Simulation summary

We ran PET-MAD-S 1.6 (machine-learned potential) on GeSi2C2 (space group No. 160) and found that its volume is 12 Å³ per atom.

When RuNiGe2 (space group P21) is calculated with MACE-MPA-0 (machine-learned potential), the formation energy is -0.3 eV per atom.

When TiVGe4 (space group No. 22) is calculated with DFT (LDA), the density of states within about 0.2 eV of the Fermi level is 0.409 states/eV per atom.

We ran MACE-MPA-0 (machine-learned potential) on SrCoSO (space group No. 63) (remark: not the ground state) and found that its lowest optical phonon at the zone centre (negative if imaginary) is 20.85 cm⁻¹.

We ran rev-vdW-DF2 on Bi2RuFeO6 (space group No. 25) (ε_biax = -0.5% in the (100) plane) (remark: doubtful) and found that its lattice constant a is 3.823 Å, its lattice constant b is 7.542 Å, its lattice constant c is 4.608 Å, its density is 8.386 g/cm³, its mean distance to the nearest neighbour is 1.999 Å and its shortest distance from O to its first shell of neighbours is 1.841 Å.

When rhombohedral germanium telluride is calculated with optB88-vdW, the volume is 28 Å³ per atom. When GeTe (Fm-3m) is measured, the volume is 26.81 Å³/atom (diffraction).

We ran LAK on L10 CoPt and found that its density of states within about 0.2 eV of the Fermi level is 0.786 states/eV per atom, its mean Fermi velocity is 4.471 10⁵ m/s, its spin polarisation near the Fermi level is -65.31 % and its largest spin moment on one atom is 2.288 μB. In experiments on it, the ordered moment is 1.7 μB (for Co, on a powder).

When 1T-platinum diselenide (with the lattice vectors of PtS2) is calculated with DFT (LDA) (remark: doubtful: it relaxed to a cell whose proportions differ from the given one's by over 8%; without LO-TO splitting), the highest zone-center phonon is 265 cm⁻¹.

We ran AM05 on MgBi2HfO6 (space group No. 146) and found that its theoretical smallest direct gap is 3.036 eV.

We ran DFT (r2SCAN) on Ba2TiMoO6 (space group No. 225) (remark: doubtful: it includes the strain energy of another functional's geometry) and found that its formation energy is -3.0 eV per atom.

We ran DFT-PBE on AgFeO2 (space group Cmcm) (+2% uniaxial strain along [100]) and found that its highest zone-centre vibration of the computed cell is 583.7 cm⁻¹, its largest spin moment on one atom is 3.627 μB and its energy relative to the unstrained cell is 2.055 meV/atom.

We ran HSEsol on Li3CrS4 (space group No. 215) and found that its theoretical band gap is 0.0 eV.

When PbTiO2S (space group No. 123) is calculated with SevenNet-l3i5 (machine-learned potential), the volume is 16 Å³ per atom.

We ran DFT-PBE on B8N7P (space group No. 8) and found that its shortest distance from B to its first shell of neighbours is 1.553 Å and its longest distance from B to its first shell of neighbours is 1.833 Å.

When lanthanum yttrium oxide (LaYO3) (space group No. 156) is calculated with PW91, the volume is 15 Å³ per atom.

When BeCd3S2Se2 (space group No. 156) (biaxially strained by +1% in the (11-20) plane, cell otherwise fixed) is calculated with HSE06@PBE, the theoretical band gap is 1.7 eV.

When ZrReSe4 (space group No. 187) (uniaxial strain ∥ [11-20]: +1.6%) is calculated with rev-vdW-DF2, the density of states within about 0.2 eV of the Fermi level is 0.592 states/eV per atom.

When Mg3Cd3SeTe5 (space group No. 156) is calculated with DFT-PBE, the hole mass (harmonic mean over directions) is 0.311 m_e.

When CsAgO (space group No. 139) (under 6 GPa pressure) is calculated with DFT-PBEsol, the volume is 22 Å³ per atom. When CsAgO (I4/mmm) at ambient pressure is measured, the volume is 26.96 Å³/atom (diffraction).

We ran PBE+D3(BJ) on Ti3S2Se4 (space group No. 156) and found that its density is 4.902 g/cm³, its mean distance to the nearest neighbour is 2.481 Å, its lattice constant a is 3.437 Å, its lattice constant c is 17.34 Å and its mean distance from the Ti site to its 6 nearest neighbours is 2.498 Å.

When CrFePd6 (space group No. 107) is calculated with SevenNet-0 (machine-learned potential) (remark: without LO-TO splitting), the highest zone-center phonon is 184 cm⁻¹.

We ran DFT-PBEsol on C15 ScNi2 and found that its volume is 13 Å³ per atom. In the lab, it shows a volume of 13.72 Å³/atom (diffraction).

When La3Rh2 (space group No. 148) is calculated with LAK (remark: doubtful: it includes the strain energy of another functional's geometry), the formation energy is -0.7 eV per atom.

We ran DFT-PBE on TiWO5 (space group No. 31) (ε_biax = +0.75% in the (100) plane) and found that its longest distance from W to its first shell of neighbours is 2.176 Å and its strain normal to the (100) plane is -0.422 %.